DFT results

- LiCuPu2O8 in Cmmm: r²SCAN+U atomic volume 12 Å³ per atom
- RuFeTiGe in F$\bar{4}$3m: r2SCAN atomic volume 13 Å³ per atom
- AgDySe$_2$ in P2$_1$2$_1$2$_1$: r2SCAN atomic volume 25 Å³ per atom
- CaV$_3$O$_{13}$P$_3$ in P2$_1$: r²SCAN+U atomic volume 12 Å³ per atom
- MnCdLi$_2$F$_6$ in R3: r²SCAN+U atomic volume 11 Å³ per atom
- C$_{12}$H$_{16}$CaK$_2$N$_{12}$O$_{16}$ in C2/m: r²SCAN+rVV10 atomic volume 10 Å³ per atom
- RuLa in Pnma: r2SCAN atomic volume 26 Å³ per atom
- Ba2RhPtSn4 in Amm2: r2SCAN atomic volume 27 Å³ per atom
- NiCoW in Imm2: r2SCAN atomic volume 12 Å³ per atom
- C$_{14}$H$_{12}$N$_4$PbS$_2$ in Pc: r²SCAN+rVV10 atomic volume 12 Å³ per atom
- Hg2TeSe in R3m: r²SCAN+rVV10 atomic volume 32 Å³ per atom
- Rb3MgCd2Cl9 in P-3m1: r²SCAN+rVV10 atomic volume 27 Å³ per atom
- CuNbMg$_{14}$ in P$\bar{6}$m2: r2SCAN atomic volume 21 Å³ per atom
- NdRbSiSe$_4$ in P2$_1$/m: r²SCAN+rVV10 atomic volume 29 Å³ per atom
- CuAg$_2$BaF$_6$ in P2$_1$/c: r²SCAN+U atomic volume 16 Å³ per atom
- Ba$_3$RhB$_3$O$_9$ in R$\bar{3}$: r2SCAN atomic volume 13 Å³ per atom
- Ni$_2$Sc$_3$Si$_3$ in Cmcm: r2SCAN atomic volume 16 Å³ per atom; vs experimental value: volume = 15.80 Å³/atom (diffraction)
- WNiIr2 in Pmmm: r2SCAN atomic volume 14 Å³ per atom
- Bi$_2$Ag$_3$Cs$_3$ in R$\bar{3}$m: r²SCAN+rVV10 atomic volume 37 Å³ per atom
- RuVTa$_2$ in P4/mmm: r2SCAN atomic volume 16 Å³ per atom
- MnTa$_5$ in Cmmm: r2SCAN atomic volume 17 Å³ per atom
- Ba4Al3Si in Pmm2: r2SCAN atomic volume 37 Å³ per atom
- Zn$_9$Mg$_2$Sr$_3$ in Immm: r2SCAN atomic volume 21 Å³ per atom
- Ho5Au2Sb in I4/mcm: r2SCAN atomic volume 26 Å³ per atom
- Tl3Bi3UTe8 in R-3m: r²SCAN+rVV10 atomic volume 37 Å³ per atom
- CuLa$_2$BaO$_5$ in I4cm: r²SCAN+U atomic volume 15 Å³ per atom
- Cr$_2$VB$_6$ in P6/mmm: r2SCAN atomic volume 8 Å³ per atom
- alpha-tetraphosphorus heptasulfide: r²SCAN+rVV10 atomic volume 24 Å³ per atom
- C18H9BF10N2 in P-1: r²SCAN+rVV10 atomic volume 10 Å³ per atom
- Hf4AlBi2 in I4/mcm: r2SCAN atomic volume 23 Å³ per atom
- Al$_6$Zn$_2$Rh in P$\bar{6}$2m: r2SCAN atomic volume 15 Å³ per atom
- TiZrK$_2$O$_5$ in Cmc2$_1$: r2SCAN atomic volume 15 Å³ per atom